Computed values

DFT-HSE06 predicts that a 2D form of β-InSe [P63/mmc] (1L nanosheet) has an ionization potential of 6.50 eV.
DFT (LDA) gives a (11-20) film of YAlO3 (about 11 Å thick (on the ordered crystal's own axes)) an ionization potential of 6.72 eV.
PBEsol+D3(BJ) predicts that a sheet of SnS2 has an ionization potential of 6.75 eV.
LAK gives a 2D form of WAsBr (biaxially strained in-plane by +2%) (remark: doubtful) an ionization potential of 6.11 eV.
DFT-r2SCAN gives the (010) surface of Ga3Al2P4As [Cm] (3.9 Å film) an ionization potential of 5.93 eV.
DFT-r2SCAN predicts that the (001) facet of MgO [Fm-3m] (10.5 Å thick film) has an ionization potential of 5.45 eV. Measurements on MgO (Fm-3m) find an ionisation energy of 6.7 eV (MIES).
PBE0@PBE gives the (100) facet of ordered Sn0.5Ge0.5O2 [P-421m] (9.2 Å thick film) an ionization potential of 9.76 eV.
DFT (LDA) gives a sheet of Zr3Se2S4 [P-1] (1 layer) an ionization potential of 6.31 eV.
DFT-PBEsol gives the (010) facet of ordered NbAs0.5P0.5 [Imm2] (3.4 Å thick film) an ionization potential of 4.92 eV.
vdW-DF-cx predicts that the (11-20) facet of Li2NbBiO6 [R-3] (10.4 Å thick film) has an ionization potential of 7.09 eV.
PBE+D3(BJ) predicts that a 2D form of HfSn2Se6 [C2/m] (layer count 2) has an ionization potential of 5.81 eV.
DFT-PBEsol predicts that the (100) facet of Cs2SnBrCl5 [I4mm] (3.7 Å thick film) has an ionization potential of 6.82 eV.
PBE0@PBE gives the (0001) facet of β-Si3N4 [P63/m] (7.3 Å thick film) an ionization potential of 7.06 eV.
DFT (LDA) gives a 2D form of SiC [P-6m2] (layer count 3) an ionization potential of 5.16 eV. As measured, SiC (cubic, F-43m) has an ionisation energy of 7 eV (photoemission threshold).
DFT (LDA) gives the (010) facet of ordered GaP0.25As0.75 [Cm] (8.0 Å thick film) an ionization potential of 5.20 eV.
DFT-HSE06 predicts that a sheet of WMoO6 [Amm2] (2 layers) (remark: doubtful) has an ionization potential of 8.40 eV.
DFT-PBE gives the (010) surface of Ge5Si [Imm2] (18.2 Å film, hydrogen-capped) an ionization potential of 4.38 eV.
rVV10 predicts that a 2D form of ordered Hf0.5Zr0.5O2 [C2/m] (1L nanosheet) has an ionization potential of 8.00 eV.
optB86b-vdW gives the (110) surface of thortveitite-type In2Ge2O7 [C2/m] (10.6 Å film) an ionization potential of 7.57 eV.
HSE06@PBE gives the (100) facet of KMgSb [P4/nmm] (14.5 Å thick film) an ionization potential of 3.97 eV.
DFT-PBEsol gives the (10-10) facet of wurtzite AlN [P63mc] (13.5 Å thick film) an ionization potential of 5.73 eV. When AlN (P63mc) is measured, the ionisation energy is 9.5 eV (air-exposed epitaxial film, unchanged after sputter and anneal, synchrotron ARUPS).
revTPSS predicts that a sheet of WMoTe4 [Pmma] (2 layers) has an ionization potential of 4.80 eV.
PW91 predicts that the (10-10) facet of Sc2GaN3 [P-3m1] (8.2 Å thick film) has an ionization potential of 4.02 eV.
r2SCAN+D3(BJ) predicts that a 2D form of PbO [Pmn21] (1L nanosheet) has an ionization potential of 4.94 eV.
DFT-r2SCAN gives the (110) facet of sphalerite (ZnS) (11.4 Å thick film) an ionization potential of 6.32 eV. As measured, it has an ionisation energy of 7.5 eV ((110) face, photoemission).
DFT-PBE predicts that the (11-20) facet of w-InN (7.1 Å thick film) has an ionization potential of 5.43 eV.
PBE0@PBE gives the (0001) surface of beta-Ge3N4 [P63/m] (7.7 Å film) an ionization potential of 7.13 eV.
DFT-PBEsol predicts that the (11-20) facet of InScZnO4 [R3m] (5.1 Å thick film) has an ionization potential of 5.41 eV.
r2SCAN+rVV10 predicts that the (11-20) facet of MgRuN2 [R3m] (8.2 Å thick film) has an ionization potential of 3.93 eV.
PBE0@PBE gives the (111) facet of Ca2OsH6 [Fm-3m] (12.4 Å thick film) an ionization potential of 5.10 eV.
SCAN gives a 2D form of Sb2Se3 [Pnma] (layer count 2) an ionization potential of 5.11 eV. When Sb2Se3 (orthorhombic, Pbnm setting, Pnma) is measured, the ionisation energy is 5.13 eV ((100) face, XPS valence band edge and secondary electron cut-off).
r2SCAN+rVV10 predicts that a 2D form of ZrSSe [P-3m1] (1L nanosheet) (remark: doubtful) has an ionization potential of 6.79 eV.